We ran PBEsol on LaYAl2O6 [P4/mmm] (at 1.5 GPa) and found that its atomic volume is 10 Å^3/atom. When CdZrH6 [R-3m] is calculated with SevenNet-l3i5 (machine-learned potential), the VRH shear modulus G is 27.16 GPa, the polycrystalline Young's modulus (Hill) is 75.48 GPa, the single-crystal elastic constant C11 is 181.8 GPa, the single-crystal elastic constant C12 is 105.1 GPa, the single-crystal elastic constant C13 is 82.95 GPa and the single-crystal elastic constant C33 is 138.0 GPa. We ran PBEsol on AlInGa2O6 [R3] (on the lattice of ScInGa2O6) and found that its average nearest-neighbor distance is 1.979 Å and its mean bond length between the Al site and its 6 nearest neighbours is 2.004 Å. We ran PBEsol on Ti2Pt2GeSi [R3m] (+1% biaxial strain in the (11-20) plane) and found that its calculated band gap is 0.8 eV. When Ba5V3Ni2O15 [P-3m1] is calculated with r2SCAN, the largest single-site spin moment (m_max) is 1.510 μ_B. We ran PBEsol on Mn2SeTe [P-4m2] (remark: not the ground state) and found that its magnetic moment is 2.4 μB per atom. We ran SevenNet-l3i5 (machine-learned potential) on LiNbO3-type InFeO3 (+2% biaxial strain in the (11-20) plane) (remark: not the ground state) and found that its atomic volume is 12 Å^3/atom. As measured, unstrained InFeO3 (P63/mmc) has a volume of 11.67 Å³/atom (296 K, diffraction). When a sheet of SnSSe is calculated with PBEsol+SOC, the calculated Eg^dir is 0.925 eV. We ran PBE on InSc2N3 [Immm] (on the lattice of YSc2N3) and found that its softest optical mode frequency at q = 0 (negative if unstable) is 114.6 cm⁻¹. When Cs3BiSbBr9 [P3m1] (+2.4% uniaxial strain along [1-100]) is calculated with PBE, the electron effective mass is 0.46 m_0. We ran r2SCAN+D3(BJ) on Mg2SSe [P3m1] (-1% uniaxial strain along [0001]) and found that its E_strained − E_unstrained is 0.450 meV atom⁻¹ and its uniaxial stress σ (positive in tension) is -0.550 GPa. We ran PET-MAD-S 1.6 (machine-learned potential) on corundum-type In2O3 [R-3c] (-1.6% biaxial strain in the (0001) plane) and found that its atomic volume is 13 Å^3/atom. Experimentally, unstrained In2O3 (R-3c) has a volume of 12.61 Å³/atom (diffraction). When SnSi4C5 [P3m1] is calculated with GFN1-xTB (tight binding), the single-crystal elastic constant C13 is 80.90 GPa, the single-crystal elastic constant C33 is 423.3 GPa and the single-crystal elastic constant C44 is 92.04 GPa. We ran MACE-MPA-0 (machine-learned potential) on Nb3AlN4 [Pm-3m] and found that its VRH shear modulus G is 49.63 GPa, its polycrystalline Young's modulus (Hill) is 141.5 GPa, its single-crystal elastic constant C11 is 547.5 GPa, its single-crystal elastic constant C12 is 198.9 GPa, its single-crystal elastic constant C44 is 13.52 GPa and its VRH Poisson's ratio is 0.425. We ran r2SCAN on TaTi3Si4 [Pmmm] (+1.5% biaxial strain in the (001) plane) and found that its distance from Ta to its farthest first-shell neighbor is 2.898 Å and its strain along the (001) plane normal is -1.450 %. When HfTiSi [F-43m] is calculated with PBE, the formation energy per atom is 0.5 eV/atom. We ran PBE on ScTaIn2As2 [F222] and found that its D(E) averaged from about 0.2 eV below to about 0.2 eV above EF is 0.472 states/eV per atom. We ran LDA on anatase-type SnO2 (-3% uniaxial strain along [110]) and found that its calculated Eg^dir is 1.672 eV. As measured, unstrained SnO2 (rutile, P42/mnm) has a band gap of 3.5 eV. We ran LDA on ThCu2 [P6/mmm] and found that its atomic volume is 18 Å^3/atom. Measurements on it find a volume of 19.02 Å³/atom (diffraction). When Ag2CuSn [P2_1/m] (+3% biaxial strain in the (100) plane) is calculated with LDA, the unit-cell parameter a is 4.659 Å, the lattice parameter b is 4.622 Å, the c-axis length is 6.163 Å, the crystal density is 9.960 g cm⁻³, the average nearest-neighbor distance is 2.696 Å and the shortest center-to-vertex distance in the Ag coordination polyhedron is 2.666 Å. We ran PBEsol on ScLuO3 [P-3m1] and found that its atomic volume is 12 Å^3/atom. When Al5P2As2Sb [Imm2] is calculated with LDA (remark: doubtful), the hole effective mass (harmonic mean over directions) is 0.397 m_0. When delta-Ni5Ga3 is calculated with PBE, the unit-cell parameter a is 6.768 Å, the lattice parameter b is 7.548 Å, the c-axis length is 3.752 Å, the crystal density is 8.710 g cm⁻³ and the average nearest-neighbor distance is 2.472 Å. Experimentally, Ni5Ga3 (Cmmm) has a = 6.72, b = 7.53, c = 3.77 Å (diffraction, on the paper's own axes). We ran r2SCAN on Cd3Hg2S2Te3 [Cm] (+3% biaxial strain in the (001) plane, other dimensions held) and found that its calculated Eg^dir is 0.246 eV.